Computed values

1. KLaF₄ (potassium lanthanum tetrafluoride) [R-3m]: DFT-r2SCAN volume 17.8 Å³ per atom
2. FeAlTiO5 [Cmc21]: r2SCAN+U volume 10.8 Å³ per atom
3. MnK₂Te₂ [Ibam]: r2SCAN+rVV10 volume 35.5 Å³ per atom [observed: volume = 36.25 Å³/atom (diffraction)]
4. VIBr [Imma]: r2SCAN+U volume 30.3 Å³ per atom
5. Mn₂V₂O₇ (manganese(II) pyrovanadate) [C2/m]: DFT-r2SCAN volume 22.4 Å³ per atom
6. Pb₄NaCs₃ [Pmmn]: DFT-r2SCAN volume 48.9 Å³ per atom [observed: Pb4NaCs3 (Cmcm): volume = 43.46 Å³/atom (diffraction)]
7. Rh₃Hf₅ [P6₃/mcm]: DFT-r2SCAN volume 18.7 Å³ per atom
8. IrSnSe [P2₁/c]: DFT-PBE volume 20.8 Å³ per atom
9. NiP2 [R-3m], no spin: DFT-PBE volume 15.2 Å³ per atom [observed: NiP2 (C2/c): volume = 14.59 Å³/atom (diffraction)]
10. BeSO4 [Cc]: DFT-PBE volume 12.6 Å³ per atom [observed: BeSO4 (I-4): volume = 11.59 Å³/atom (diffraction)]
11. Ca₂P₂Se₆ [P2₁/c]: DFT-r2SCAN volume 25.3 Å³ per atom [observed: volume = 24.90 Å³/atom (diffraction)]
12. maxwellite (NaFeAsO₄F): r2SCAN+U volume 12.1 Å³ per atom
13. CaSe·2H₂O [P4mm]: r2SCAN+rVV10 volume 11.0 Å³ per atom
14. NiCsF₆ [R-3]: r2SCAN+U volume 15.8 Å³ per atom
15. YZnF5 [I-4m2]: DFT-PBE volume 18.4 Å³ per atom
16. NbRb₂OBr₅ [I4mm]: DFT-r2SCAN volume 32.6 Å³ per atom
17. ScMgCsF₆ [F-43m]: DFT-r2SCAN volume 15.5 Å³ per atom
18. TaBa₂O₃N [Immm]: DFT-HSE06 volume 16.1 Å³ per atom
19. Si₇H₁₀ [R3]: DFT-r2SCAN volume 17.8 Å³ per atom
20. FeK₃BrF₅ [P4/m]: r2SCAN+U volume 19.6 Å³ per atom
21. Rb3LuCl6 [P21/c]: DFT-PBE volume 35.1 Å³ per atom
22. MnCoF₆ [C2]: PBE+U volume 13.4 Å³ per atom
23. ScLuF₆ [Fm-3m]: PBE0 volume 18.0 Å³ per atom
24. Cs2MnI6 [Fm-3m]: DFT-PBE volume 44.6 Å³ per atom
25. CoCrGe [P6₃/mmc]: DFT-PBE volume 12.5 Å³ per atom [observed: volume = 12.43 Å³/atom (300 K, diffraction)]
26. Th3Ti2SiO12 [C2/c]: DFT-r2SCAN volume 12.8 Å³ per atom
27. LuRbS₂ [R-3m]: DFT-r2SCAN volume 26.1 Å³ per atom [observed: volume = 26.25 Å³/atom (293 K, diffraction)]
28. FeVTi₂As₂ [Immm]: DFT-r2SCAN volume 14.6 Å³ per atom
29. Lu2Ni2In [Cmmm]: DFT-r2SCAN volume 19.0 Å³ per atom
30. Al₃CeC₃ [P6₃/mmc]: DFT-r2SCAN volume 12.8 Å³ per atom
31. InHgCa [Pnma]: DFT-r2SCAN volume 25.9 Å³ per atom
32. VMn2B3 [Cmcm]: DFT-r2SCAN volume 8.7 Å³ per atom